formula; space group; system; method; result; experiment
Ca2FeIrO6; P21/c; -; r²SCAN+U; "maximum local magnetic moment 3.91 μB; magnetization 0.00 T; lowest energy among non-FM spin configurations, referenced to FM -6 meV per magnetic atom"; -
layered LiCrO2; -; -; HSE06 hybrid DFT; "maximum local magnetic moment 2.43 μB; magnetization 0.00 T; lowest energy among non-FM spin configurations, referenced to FM -49 meV per magnetic atom"; ordered moment 2.68 μB (for Cr, neutron diffraction)
ordered InAs0.875P0.125; No. 216; -; QSGW with the vertex; vertex-corrected QSGW band gap 0.51 eV; -
Bi4MnFe3O12; No. 1; -; r²SCAN+U; "maximum local magnetic moment 3.89 μB; magnetization 0.05 T; lowest energy among non-FM spin configurations, referenced to FM -138 meV per magnetic atom"; -
Cu2MgIn2S5; No. 8; -; r2SCAN meta-GGA; net magnetic moment μ 0.00 Bohr magnetons per atom; -
Sr2CaF6; No. 139; -; r2SCAN meta-GGA; bulk elastic modulus 79 GPa; -
(110)-oriented Hg3BeTe4 surface; No. 215; -; r²SCAN+rVV10; surface energy γ 0.30 J/m2; -
defect chalcopyrite CdGa2Te4; -; -; HSE06+D3; "HSE06 bulk modulus 36 GPa; G_HSE06 20 GPa; Young's modulus calculated with HSE06 51 GPa; average acoustic velocity 2.048 km/s; modulus of rigidity for the most compliant shear plane and direction 10.7 GPa"; -
α-Ti3AlC2; -; temperature: 300; a constant relaxation time in r²SCAN; Seebeck coefficient α (no doping, 300 K) 12 μV/K; -
MgSc2S4; Fd-3m; -; r2SCAN meta-GGA; formation energy from the elements -2.06 eV per atom; -
ScSe5; No. 2; -; HSE06 hybrid DFT; computed minimum vertical gap between the valence and conduction bands 1.80 eV; -
BN; No. 194; -; derived from diffusion Monte Carlo on cohesion (with LDA's fixed nodes) and from the RPA on formation and cohesion (on r²SCAN's orbitals); RPA underestimation of the cohesive energy 0.34 eV per atom; -